First-principles data

Task: estimate the DFT (r2SCAN) result for Zn3Mn3GeAs2 (space group #38).
Answer: average volume per atom 16.8 Å³/atom

Q: What does r2SCAN+rVV10 give for MgTlPS4 (space group #23)?
A: The heat of formation is -0.76 eV atom⁻¹.

Q: What does r2SCAN+rVV10 give for Bi3AgMnCa3 (space group #9)?
A: The heat of formation is -0.71 eV atom⁻¹.

Task: estimate the DFT (r2SCAN) result for AlVNb2 (space group #131) (NM calculation).
Answer: heat of formation -0.15 eV atom⁻¹

Task: estimate the r2SCAN+rVV10 result for Rh2TlSbO6 (space group #176).
Answer: calculated E_gap 1.90 eV

Task: estimate the r2SCAN+D4 result for rhombohedral Sb2Te3.
Answer: heat of formation -0.13 eV atom⁻¹
When Sb2Te3 (R-3m) is measured, the formation enthalpy is -56.5 kJ/mol (rhombohedral, 298 K).

Q: What does hybrid DFT (HSE06) give for BiTe2O5Cl (space group #123)?
A: The calculated E_gap is 1.72 eV.

Q: What does r2SCAN+rVV10 give for CrNaAs (space group #62)?
A: The maximum magnetic moment on an individual atom is 3.57 μ_B, the magnetisation μ0M is 0.80 T, the abs(P(EF)) is 100 % and the energy advantage of parallel spin alignment over the best alternative arrangement is 132 meV per magnetic atom.

Q: What does optB86b-vdW give for Ag2CO3 (space group #11)?
A: The average volume per atom is 12.5 Å³/atom.
In experiments on it, the volume is 12.57 Å³/atom (diffraction).

Q: What does DFT (r2SCAN) give for Ni2MnHf (space group #225)?
A: The shear modulus is 46 GPa and the elastic modulus is 126 GPa.

Q: What does r2SCAN+rVV10 give for TaCu2KSe4 (space group #40)?
A: The average volume per atom is 25.3 Å³/atom.
In the lab, it shows a volume of 25.52 Å³/atom (diffraction).

Q: What does DFT (r2SCAN) give for Y3InC (space group Pm-3m)?
A: The ρ is 5.49 g/cm3, the energy of cohesion is 5.17 eV atom⁻¹ and the density of states at the Fermi level is 0.07 per eV per atom.